DFT results

AuCuSn2 (space group P-3m1, trigonal), uniaxial strain ∥ [1-100]: +1.5% by optB88-vdW -> mean density of states in a window of roughly ±0.2 eV centred on EF 0.318 states/eV per atom
nickelskutterudite (NiAs3) (space group Im-3, cubic) by r2SCAN (remark: doubtful: it includes the strain energy of another functional's geometry) -> formation enthalpy -0.20 eV per atom
B1 LiH, -1% equibiaxial strain in (111) by PBE -> cell volume per atom 8.0 A^3/atom; vs observed: unstrained LiH (Fm-3m): volume = 8.16 Å³/atom (diffraction)
Mo3SnS4Se4 (space group Pmm2, orthorhombic) by vdW-DF-cx -> mean density of states in a window of roughly ±0.4 eV centred on EF 0.241 states/eV per atom
L12 PdCu3, -2% equibiaxial strain in (001) by LDA (remark: doubtful) -> average electron speed at the Fermi level 7.162 10⁵ m/s
BaCaHfTiO6 (space group I-4), -3% biaxial strain in the (001) plane by LDA -> calculated smallest direct gap 3.027 eV
CuV2S4 (space group Fd-3m, cubic), under an applied pressure of 6 GPa by r2SCAN -> net magnetization 0.43 μB/atom
SiO2 (space group P6422) by GLLB-SC -> average electron effective mass 0.56 m0; vs observed: SiO2 (amorphous): electron mass = 0.5 m_e (film, tunnelling effective mass, thermally grown thin oxide, Fowler-Nordheim tunnelling)
InSe (space group I4/mcm, tetragonal), using the InTe cell parameters by PBEsol (remark: without LO-TO splitting) -> highest-frequency Γ mode without LO–TO splitting 215 cm⁻¹; vs observed: unstrained InSe (γ (3R), R3m): highest zone-centre phonon = 225 cm⁻¹ (single crystal, A1 nonpolar mode, Raman scattering)
GaSbSe2Te, sheet by PBE -> unit-cell parameter a 4.004 Å, mean nearest-neighbour distance 2.757 Å, thickness excluding van der Waals radii 6.785 Å, minimum distance from Sb to its nearest neighbors 2.793 Å, maximum first-shell Sb–neighbour separation r_max 3.135 Å
orthorhombic ZnGeN2, +4.5% shear, axes [001] and [010] by PBE -> reciprocal of the direction-averaged inverse hole effective mass 0.484 m0
TaNb7C4N4 (space group C2, monoclinic), +1.6% equibiaxial strain in (001) by r²SCAN+rVV10 -> mean density of states in a window of roughly ±0.4 eV centred on EF 0.530 states/eV per atom
Mg2CdO3 (space group C2/m), +1.5% biaxial strain in the (100) plane, other dimensions held by LDA -> reciprocal of the direction-averaged inverse hole effective mass 1.786 m0, strain-induced change in total energy 5.510 meV atom⁻¹, average of the two in-plane principal stresses (tension taken as positive) 5.425 GPa
GeSi2 (space group Cm, monoclinic), -0.75% equibiaxial strain in (001) by PBEsol -> maximum first-shell Ge–neighbour separation r_max 2.439 Å, out-of-plane strain normal to (001) 0.558 %
WMoCo6 (space group P-6m2, hexagonal) by PET-OMat-S (machine-learned potential) -> frequency of the lowest Γ-point optical mode (negative values denote imaginary frequencies) 119.6 cm⁻¹
In2O3 (space group P3121, trigonal), +0.5% equibiaxial strain in (11-20) by RPBE (remark: doubtful) -> reciprocal of the direction-averaged inverse hole effective mass 2.027 m0